{"formula": "Ba6SSe3Te2", "sg": "#12", "case": "neutral Ba interstitial (Ba_i), pure-element reservoirs, 36-atom supercell", "xc": "DFT (PBEsol)", "defect formation energy [eV]": 2.0}
{"formula": "Ti3Ga", "sg": "#221", "xc": "r2SCAN+SOC", "volume [Å³/atom]": 16, "expt.": "Ti3Ga (P63/mmc): volume = 16.54 Å³/atom (diffraction)"}
{"formula": "Rb3ZnH5", "sg": "#140", "case": "Cu incorporated on the Zn sublattice (CuZn), sublattice concentration 1/4", "xc": "r2SCAN meta-GGA", "lattice constant a [Å]": 7.813, "lattice constant c [Å]": 11.68, "mean distance from the doped site to its 4 nearest neighbours [Å]": 1.611, "change in volume per atom [%]": 0.050}
{"formula": "Sr2Ca3Bi2O2", "sg": "#115", "xc": "SevenNet-0 (machine-learned potential)", "transverse speed of sound in a polycrystal [km/s]": 1.931, "elastic Debye temperature [K]": 214.6}
{"formula": "Al7P4Sb3", "sg": "#146", "case": "neutral vacant Sb site (VSb), pure-element reservoirs, 42-atom supercell", "xc": "MACE-MPA-0+D3(BJ) (machine-learned potential)", "defect formation energy [eV]": 2.7}
{"formula": "Ta3WSe8", "sg": "#8", "case": "neutral vacant Se site (VSe) (site 8 of 8), supercell size: 36 atoms", "xc": "r2SCAN+D3(BJ)", "density of states within about 0.4 eV of the Fermi level [states/eV per atom]": 0.318}
{"formula": "BaPdS2", "case": "(110) film, about 11 Å thick, with Sr for the outermost Ba", "xc": "DFT (PBEsol)", "calculated band gap [eV]": 0.5}
{"formula": "Ti2IrSi2", "sg": "C2/m", "case": "(010) surface, 5.8 Å film", "xc": "HSE06 hybrid DFT", "work function [eV]": 4.5}
{"formula": "Y2Au3Si", "sg": "#25", "xc": "r2SCAN meta-GGA", "lattice constant a [Å]": 3.582, "lattice constant b [Å]": 4.392, "lattice constant c [Å]": 7.982, "density [g/cm³]": 10.54, "mean distance to the nearest neighbour [Å]": 2.719, "mean distance from Si to its 3 nearest neighbours [Å]": 2.481}
{"formula": "ordered PtS0.5Se0.75Te0.75", "case": "Sb incorporated on the Te sublattice (SbTe) (site 1 of 3) in a sheet, sublattice concentration 1/6", "xc": "rVV10", "remark": "doubtful", "work function [eV]": 4.7}
{"formula": "HfCoSi", "sg": "#139", "case": "(100) face, 9.2 Å thin film", "xc": "r2SCAN meta-GGA", "surface energy [J/m2]": 2.6}
{"formula": "Rh2CuGe", "sg": "#225", "case": "Fe incorporated on the Rh sublattice (FeRh), sublattice concentration 1/16", "xc": "r2SCAN meta-GGA", "remark": "doubtful", "density of states within about 0.4 eV of the Fermi level [states/eV per atom]": 0.395}
{"formula": "Hf2ZrW3C6", "sg": "C2/m", "xc": "HSE06 hybrid DFT", "density of states within about 0.4 eV of the Fermi level [states/eV per atom]": 0.226}
{"formula": "ThCr2Si2-type BaRu2As2", "sg": "I4/mmm", "case": "neutral Ru vacancy, 25-atom cell, from the pure elements", "xc": "r2SCAN meta-GGA", "defect formation energy [eV]": 1.2}
{"formula": "EuPO4", "sg": "P21/c", "case": "neutral O vacancy (site 2 of 4), 24-atom cell", "xc": "DFT (PBEsol)", "density of states within about 0.4 eV of the Fermi level [states/eV per atom]": 1.363, "spin polarisation near the Fermi level [%]": 99.64, "net spin moment of the cell [μB]": 26, "largest spin moment on one atom [μB]": 6.300}
{"formula": "indium(II) sulfide (InS)", "sg": "#166", "case": "2D slab, 2L", "xc": "DFT-LDA", "ionization energy [eV]": 6.3}
{"formula": "Sc4BiTe3", "sg": "#139", "case": "Mn incorporated on the Bi sublattice (MnBi), sublattice concentration 1/4", "xc": "DFT (PBEsol)", "density of states within about 0.4 eV of the Fermi level [states/eV per atom]": 0.589}
{"formula": "Fe3Co", "sg": "#129", "xc": "SevenNet-l3i5 (machine-learned potential)", "lowest optical phonon at the zone centre (negative if imaginary) [cm⁻¹]": 100.2}
{"formula": "TiTe2", "sg": "P63mc", "case": "sheet, 3 layers", "xc": "r2SCAN+D3(BJ)", "cleavage energy [J/m2]": 0.4}
{"formula": "Si5C", "sg": "#10", "case": "As incorporated on the Si sublattice (AsSi) (site 3 of 5), sublattice concentration 1/20", "xc": "DFT (PBEsol)", "substitution energy [eV]": -0.2}
{"formula": "BaPd4B", "sg": "#62", "case": "(001) face, 11.9 Å thin film", "xc": "r2SCAN+SOC", "calculated band gap [eV]": 0.0}
{"formula": "ordered SrS0.8Se0.2", "sg": "#12", "case": "(100) face, 18.4 Å thin film", "xc": "HSEsol", "electron affinity [eV]": 2.3}
{"formula": "Ti2NbIn", "sg": "#225", "case": "(110) face, 6.9 Å thin film", "xc": "MS-PBEl", "remark": "doubtful: it includes the strain energy of another functional's geometry", "surface energy [J/m2]": 1.9}
{"formula": "Zr2Cu2Ga3", "sg": "#11", "case": "neutral Ga on the Zr site (GaZr) (9-fold site), pure-element reservoirs, 28-atom supercell", "xc": "PET-OMAD-S (machine-learned potential)", "defect formation energy [eV]": 2.5}